- Fe5Co2PdNi2 in P4/mmm, under 2 GPa pressure: EAM (force field) V/N 12 Å³/atom
- HfSnSe3Te in Cm, +3% biaxial strain parallel to (100): PBE+D3(BJ) longest Hf bond length in the first coordination shell 2.969 Å, out-of-plane strain ε⊥ for the (100) orientation -3.601 %
- Zr2VRu3Si3 in Amm2: TPSS DOS within ~0.2 eV of EF 0.601 states/eV per atom, electron spin polarization in an energy window around EF 24.00 %, largest single-site spin moment (m_max) 1.099 Bohr magnetons
- In2GaAs3 in P3m1: PBEsol bulk modulus B 59 GPa
- RhCuAl4 in I422: PET-OMat-S (machine-learned potential) formation energy per atom -0.4 eV/atom
- InGaAlN3 in P3m1: PET-MAD-S 1.6+D3(BJ) (machine-learned potential) (remark: without LO-TO splitting) maximum zone-center phonon frequency (no LO-TO splitting) 781 cm-1
- Ba2TiSnO6 in P4/mmm, -1.6% biaxial strain in the (100) plane: PET-MAD-S 1.6 (machine-learned potential) E_strained − E_unstrained 7.661 meV/atom, average in-plane stress (σxx + σyy)/2 (tensile > 0) -5.859 GPa
- diantimony tritelluride in C2/c: r2SCAN+D3(BJ) calculated density 6.649 g/cm^3, mean nearest-neighbour (NN) spacing 2.930 Å, lattice parameter a 10.06 Å, cell length b 8.465 Å, cell parameter along the c axis 7.585 Å, cell angle beta (conventional cell) 104.3 deg [measured: Sb2Te3 (tetradymite, R-3m): density 6.44 g/cm³]
- germanium carbide in P6_3/mmc: PBE0 computed electronic band gap 1.8 eV
- Ba2Pt5Pd5 in Cmmm, -2.25% biaxial strain in the (001) plane: PBEsol computed electronic band gap 0.0 eV
- RuIr2VO8 in Cmm2, same cell size and shape as RuIr2NbO8: PBE+U total magnetic moment per atom 0.1 μB/atom
- anatase-type tin(IV) oxide: PBE electron band mass 0.20 mₑ [measured: SnO2 (P42/mnm): electron mass 0.3 m_e (density-of-states)]
- PdSc2SnO6 in P-6m2: PBEsol calculated density 5.522 g/cm^3, mean nearest-neighbour (NN) spacing 2.047 Å, lattice parameter a 3.527 Å, cell parameter along the c axis 11.47 Å, mean distance between the palladium site and the 5 closest atoms 2.023 Å
- rutile NiF2 in P42/mnm, -1.6% biaxial strain in the (001) plane: PET-OMat-S (machine-learned potential) V/N 11 Å³/atom [measured: unstrained NiF2 (P42/mnm): volume 11.12 Å³/atom (diffraction)]
- Li4VCO6 in C2: MACE-MPA-0 (machine-learned potential) (remark: without LO-TO splitting) maximum zone-center phonon frequency (no LO-TO splitting) 1426 cm-1
- NiSnNb2O8 in C2/m, +1% (001) biaxial strain, out-of-plane dimension fixed: PBE+U harmonic average of the effective mass of holes over crystal directions 1.488 mₑ, largest single-site spin moment (m_max) 1.751 Bohr magnetons
- hcp elemental lithium in P6_3/mmc: PBEsol DOS within ~0.4 eV of EF 0.469 states/eV per atom, energy relative to fcc 0.52 meV/atom
- ordered Si2.5Ge0.5N4 in Pm, +1.5% biaxial strain parallel to (001): r2SCAN longest Ge bond length in the first coordination shell 1.841 Å, out-of-plane strain ε⊥ for the (001) orientation -1.078 %
- Ga4ISe2S in Cm: PBE (remark: doubtful) V/N 28 Å³/atom
- ordered W0.75Mo0.25Se2 in Pmm2: HSE06 computed Eg^dir 1.556 eV
- Cs2FCl in R-3m: HSE06@PBE computed Eg^dir 6.343 eV
- NiMo3 in P2/m, same cell size and shape as WMo3: SCAN DOS within ~0.2 eV of EF 1.020 states/eV per atom, Fermi-surface average of vF 3.077 10⁵ m/s
- CdZnSn2O6 in R3, -1.6% biaxial strain parallel to (0001): PBE out-of-plane strain ε⊥ for the (0001) orientation 1.512 %
- TiO2 in P3121, +2.4% biaxial strain in the (0001) plane: GFN1-xTB (tight binding) computed electronic band gap 3.1 eV [measured: unstrained TiO2 (phase not stated): band gap 3.0 eV (bulk)]